Simulation summary

Nb3Mo4 (R-3m), (21-37) slab | r2SCAN | workfunction: 3.9 eV
NaSiB6 (Cmce) | r²SCAN+rVV10 | shear elastic modulus: 137 GPa | E-modulus: 319 GPa
Cs3KPd2C4 (Cm) | r2SCAN | density: 4.12 g/cm^3 | atomization energy per atom: 4.20 eV/atom
CsTlCu2O2 (Imm2) | r²SCAN+U | K_0: 27 GPa
ScRuNOF6 (Imm2) | BSE on r²SCAN | X-ray linear dichroism (XLD) at the oxygen K edge: 8.50 Mb | redshift of the first oxygen K-edge peak from the conduction band onset by the Bethe-Salpeter equation: 5.2 eV
Ba2CuO3 (Immm) | r²SCAN+U | largest local moment: 0.50 Bohr magnetons | magnetization: 0.00 T
Tb5YN4 (P-3m1) | r2SCAN | K_0: 101 GPa
CsCuO (Pnma), (100) slab | r²SCAN+U | surface energy per unit area: 0.2 J/m^2
TeO2 (Fdd2) | HSEsol | calculated energy band gap: 4.5 eV; vs lab value: TeO2 (α, P41212): optical gap = 3.75 eV
PbTe (P63/mmc) | r²SCAN+rVV10 | cell volume per atom: 34 A^3/atom; vs lab value: PbTe (Fm-3m): volume = 33.60 Å³/atom (diffraction)
Mn7Co (Im-3m) | r2SCAN | intermediate principal plasma energy normalized to the largest: 1 | solar absorptivity of a planar surface: 48 % | daylight transmittance at a film thickness of 200 nm: 0.00 % | plasmonic quality factor −ε_1/ε_2 at 555 nm: 0.00 | optical reflectance for 555 nm light: 43 % | difference in %R between polarizations (λ = 555 nm): 0 points
HfTiO4 (I4_1md), (100) slab | r2SCAN | surface energy per unit area: 0.8 J/m^2
TbAs (Fm-3m) | r2SCAN | cell volume per atom: 25 A^3/atom; vs lab value: volume = 24.69 Å³/atom (diffraction)
Ni3Zn3Ge4 (Im-3m) | r2SCAN | shear elastic modulus: 49 GPa | E-modulus: 128 GPa
CdBi4 (P2_1/c) | r2SCAN | shear elastic modulus: 7 GPa | E-modulus: 19 GPa
Ru5Os4Ga3Al3Si9 (P-1) | HSE06 | calculated E_g^dir: 0.78 eV